Calculated properties

Calculations on KRe₃O₂N₄ (Amm2) with r²SCAN+rVV10 yield a formation energy of -0.76 eV/atom.

Calculations on TlAgTe2 (I-4m2) with DFT-PBE yield a formation energy of -0.10 eV/atom. Measurements on it find a formation enthalpy of -62.1 kJ/mol (298 K, EMF).

With HSEsol, we obtain for SrZn2P2 (P-3m1) a formation energy of -0.81 eV/atom.

With r²SCAN+rVV10, we obtain for stannite-type CZGeS a formation energy of -0.56 eV/atom.

With DFT (r2SCAN), we obtain for Ti2SnB (R-3m) a formation energy of -0.51 eV/atom.

With r²SCAN+D4, we obtain for diphosphorus tetrabromide (P1̄) a formation energy of -0.34 eV/atom.

Calculations on GdRh5Cd3B (P2/m) with DFT (r2SCAN) yield a formation energy of -0.37 eV/atom.

Calculations on LaCo₃B₂ (P6/mmm) with DFT (r2SCAN) yield a formation energy of -0.27 eV/atom.

With r²SCAN+rVV10, we obtain for Cs2CdI4 (I-42d) a formation energy of -1.25 eV/atom.

Calculations on MnCoZnGe (I-4m2) with DFT (r2SCAN) yield a formation energy of -0.01 eV/atom.

With DFT-PBEsol, we obtain for Rb2Pb2S3 (I213) a formation energy of -0.75 eV/atom.

Calculations on PdTl₂Pb (I4/mcm) with r²SCAN+rVV10 yield a formation energy of -0.12 eV/atom.

Calculations on ThO(CN₂) (P2₁/m) with DFT (r2SCAN) yield a formation energy of -1.75 eV/atom.

Calculations on CuMn2Se4 (Fd-3m) with DFT (r2SCAN) yield a formation energy of -0.65 eV/atom.

With r²SCAN+U, we obtain for VReCl₆ (R3̄) a formation energy of -1.08 eV/atom.

With DFT-PBE, we obtain for MnAu₄ (Pnma) a formation energy of -0.06 eV/atom.

With DFT (r2SCAN), we obtain for Pd₂MnPb (Fm3̄m) a formation energy of -0.31 eV/atom.

With DFT (r2SCAN), we obtain for KCuMoS₄ (P4/n) a formation energy of -0.84 eV/atom.

With DFT (r2SCAN), we obtain for RbMnI3 (I4/mcm) a formation energy of -1.16 eV/atom.

Calculations on NaBa2NCl2 (P-3m1) with r²SCAN+rVV10 yield a formation energy of -1.82 eV/atom.

With DFT (r2SCAN), we obtain for Er₂Rh₃Si (R3̄m) a formation energy of -1.06 eV/atom.

With DFT-PBE, we obtain for Mg₂AuIn₂ (Cmmm) a formation energy of -0.28 eV/atom.

Calculations on NaZnAlAs₂ (I4̄m2) with DFT (r2SCAN) yield a formation energy of -0.49 eV/atom.

With DFT (r2SCAN), we obtain for MnPd₂Be (P4/mmm) a formation energy of -0.57 eV/atom.